DFT results

Compound  Symmetry  Case  Theory  Remark  Atomic volume [A^3/atom]  experiment
lead tungsten fluoride (PbWF6)  R-3  -  vdW-DF  -  17  -
silver cadmium lead sulfide (Ag2CdPbS4)  I-42m  -  PBEsol  -  25  -
L10 PtV  -  -  WC  -  14  volume = 14.08 Å³/atom (diffraction)
Heusler AlCu2Ti  -  (001) plane strained biaxially by -0.8%  HISS  -  13  unstrained AlCu2Ti (Fm-3m): volume = 13.66 Å³/atom (diffraction)
K3NaMoWO8  P3m1  -0.5% uniaxial strain along [11-20]  MACE-MPA-0 (machine-learned potential)  doubtful: the cells may differ in a second way, such as a distortion that only some of them made, so their differences needn't come from the stated change  19  -
BaCaBeSb2  Cmc21  -  HISS  -  30  -
Ti-Co-Cu-Al compound TiCoCuAl  Pmmm  -  OFR2  -  13  -
nickel gold silicide (NiAu2Si)  I-4m2  -  r2SCAN  -  15  -
Ti-Nb-Al compound TiNbAl  P63/mmc  -  WC  -  16  -
copper cobalt phosphide (CuCoP)  F-43m  -  PBEsol  -  12  -
Ta-W-Ti compound Ta4W2Ti3  P-3m1  -  MS0  -  17  -
calcium lanthanum copper arsenide (CaLaCu2As2)  P-3m1  -  HSE06  -  21  -
francium zinc antimonide (Fr4ZnSb2)  R-3m  -  HSE06  -  56  -
GeP4Si2  Imma  -  r2SCAN+rVV10  -  18  -
Hf-Ta compound HfTa2  P-62m  -  PBEsol  -  19  -
AsIn6NP4  R3  -  GFN1-xTB (tight binding)  -  25  -
ordered PbS0.6Se0.4  R-3m  -  WC  -  27  -
radium strontium selenide (RaSr2Se3)  P-3m1  -  PBEsol  doubtful: it relaxed to a cell whose proportions differ from the given one's by over 8%  32  -
gadolinium sodium indium sulfide (Gd3Na2InS6)  C2/m  -  HSE06  -  25  -
lanthanum lutetium sulfide (LaLuS2)  P4/mmm  -  PBEsol  -  22  -
GeSi13  R3m  -  PET-OMat-S (machine-learned potential)  -  21  -
Ta-Ti-Ru compound TaTiRu6  P4/mmm  -  BEEF-vdW  -  15  -
Ta-Rh-Ni compound TaRhNi4  F-43m  (001) plane strained biaxially by +1.5%  PBEsol  -  12  -
monteponite (CdO)  -  -  LDA  -  13  volume = 12.94 Å³/atom (diffraction)
Y-Pd-Zn compound Y3Pd2Zn  P4/mmm  -  SG4  -  21  -
Y-Co-Ga compound YCoGa5  P4/mmm  -  PBEsol  -  17  -
Ir-Cu-Al compound IrCu2Al  F-43m  -  MACE-MPA-0 (machine-learned potential)  -  13  -
Sr-Ti-Pd-Al compound SrTiPd2Al  I-4m2  -  HSE06  -  21  -
Al2AsGa2N3  P3m1  P = 20 GPa  LDA  -  12  -
CsK2P2RbZn  R3m  -  LDA  -  35  -
strontium niobium nickel arsenide (SrNbNiAs2)  I-4m2  -  SCAN+rVV10  -  20  -
CaRu2GeAs  I4mm  -  r2SCAN+SOC  -  18  -